Simulation summary

Mg2 Pd2 Sc1 in P-3m1 was studied in r²SCAN, where its V/N equals 19.5 Å³ per atom.

Within PET-OMat-S (machine-learned potential), Rh2Ni2Cu3 in C2/m is found to have a V/N of 12.4 Å³ per atom.

Fe1 Nb4 Ta1 in C2/m was studied in HSE06, where its V/N equals 17.2 Å³ per atom.

Hg1 Pb2 S3 in C2/m was studied in HSE06, where its V/N equals 26.0 Å³ per atom.

V2IrTe6 in C2/m was studied in r²SCAN, where its V/N equals 24.9 Å³ per atom.

Co6 Cu1 Ti5 in Immm was studied in PET-OMat-S (machine-learned potential), where its V/N equals 12.7 Å³ per atom.

Within r²SCAN, Co1 Mo1 Ni1 Si3 in Pm is found to have a V/N of 13.5 Å³ per atom.

Experiment gives Cl6 Cs2 Th1 (P-3m1) a volume of 33.68 Å³/atom (diffraction). Cl6 Cs2 Th1 in Fm-3m was studied in MACE-MPA-0 (machine-learned potential), where its V/N equals 38.8 Å³ per atom.

SrAgAl6 in P4/mmm was studied in PET-OMAD-S (machine-learned potential), where its V/N equals 20.5 Å³ per atom.

Within SOGGA, Au4Sn in I4/m is found to have a V/N of 17.8 Å³ per atom.

Ga1 Ge1 Sr1 Zn2 in Fmm2 was studied in PET-OMAD-S (machine-learned potential), where its V/N equals 19.5 Å³ per atom.

LiBi3O4At2 in Amm2 was studied in r²SCAN, where its V/N equals 21.8 Å³ per atom.